Q: What does G0W0 with spin-orbit coupling give for Li₆Nb₅WOF₃₅ (P1, No. 1)?
A: The calculated bandgap is 7.65 eV.

Q: What does r²SCAN give for LiBS₂ (Pna2₁, No. 33)?
A: The calculated bandgap is 3.74 eV.

Task: estimate the HSE06 result for Ca₂BiScO₆ (P2₁/c, No. 14).
Answer: calculated bandgap 3.73 eV

Task: estimate the HSE06 result for Gd₄NiHf₂O₁₂ (P1, No. 1).
Answer: calculated bandgap 1.45 eV

Task: estimate the r2SCAN+U result for Mg₂Ni₂Ta₂O₉ (P3̄c1, No. 165).
Answer: calculated bandgap 3.88 eV

Q: What does evGW0 give for RbScAl₄CSe₆ (F4̄3m, No. 216)?
A: The calculated bandgap is 3.45 eV.

Q: What does r2SCAN+rVV10 give for InGa₃S₅ (P1, No. 1)?
A: The calculated bandgap is 2.65 eV.

Task: estimate the HSE06 result for Y₂MgNiO₆ (P2₁/c, No. 14).
Answer: calculated bandgap 3.00 eV

Q: What does HSE06 give for TlRaBiTeO6 (F-43m)?
A: The calculated bandgap is 2.48 eV.

Q: What does r²SCAN give for TiB₂O₅ (P2₁/c, No. 14)?
A: The calculated bandgap is 2.52 eV.

Q: What does HSE06 give for SrCaScTaO₆ (Pc, No. 7)?
A: The calculated bandgap is 5.34 eV.

Task: estimate the r²SCAN result for Ti₂GeO₆ (Pbcn, No. 60).
Answer: calculated bandgap 2.86 eV

Q: What does HSE06 give for Y₃NiAl₃TiO₁₂ (Ia3̄, No. 206)?
A: The calculated bandgap is 4.09 eV.

Q: What does HSE06 give for Ca₃SiO (R3̄m, No. 166)?
A: The calculated bandgap is 1.21 eV.
When Ca3SiO (Pnma) is measured, the band gap is 0.87 eV (powder, diffuse reflectance).

Q: What does PBE0 give for Ca₁₆Hf₁₅PoO₄₈ (P1̄, No. 2)?
A: The calculated bandgap is 5.56 eV.

Task: estimate the r2SCANh result for EuIn₁₅Te₇Se₁₆I (P1, No. 1).
Answer: calculated bandgap 1.23 eV

Task: estimate the HSE06 result for BaCaCoN₂ (C2/m, No. 12).
Answer: calculated bandgap 1.61 eV

Task: estimate the r²SCAN result for YZr₂TaSnC₃ (P6₃mc, No. 186).
Answer: calculated bandgap 0.00 eV

Task: estimate the HSE06 result for Li₃BiZn₂O₆ (C2/m, No. 12).
Answer: calculated bandgap 3.28 eV

Q: What does r2SCAN+rVV10 give for CsBiTe₂ (P3̄m1, No. 164)?
A: The calculated bandgap is 1.15 eV.

Task: estimate the r²SCAN result for Co₂OsGe₄Te₂ (Pbca, No. 61).
Answer: calculated bandgap 0.12 eV

Task: estimate the HSE06 result for Co2Cr3O12 (Pbcn).
Answer: calculated bandgap 3.04 eV

Task: estimate the r2SCAN+rVV10 result for OsTe2 (Pnnm).
Answer: calculated bandgap 0.75 eV

Q: What does HSE06 give for Be₂GaSi₂N₅ (Cc, No. 9)?
A: The calculated bandgap is 6.32 eV.

Task: estimate the HSE06 result for Rb₄CaCl₆ (R3̄c, No. 167).
Answer: calculated bandgap 6.45 eV

Task: estimate the HSE06 result for Pd₃Bi₂S₂ (I2₁3, No. 199).
Answer: calculated bandgap 0.00 eV

Q: What does r²SCAN give for LiYH₄ (P2₁/m, No. 11)?
A: The calculated bandgap is 0.64 eV.

Task: estimate the r²SCAN result for Na₃MnO₄ (Pmn2₁, No. 31).
Answer: calculated bandgap 1.84 eV

Q: What does HSE06 give for VReFeSi (F4̄3m, No. 216)?
A: The calculated bandgap is 0.52 eV.

Task: estimate the r2SCAN+rVV10 result for zinc-blende ZnO.
Answer: calculated bandgap 1.08 eV
As measured, ZnO (F-43m) has a band gap of 3.27 eV (zinc blende).

Task: estimate the HSE06 with spin-orbit coupling result for NiHf₂S₄ (C2/m, No. 12).
Answer: calculated bandgap 0.91 eV

Task: estimate the HSE06 result for InGa₃Sb₃As (P6₃mc, No. 186).
Answer: calculated bandgap 0.26 eV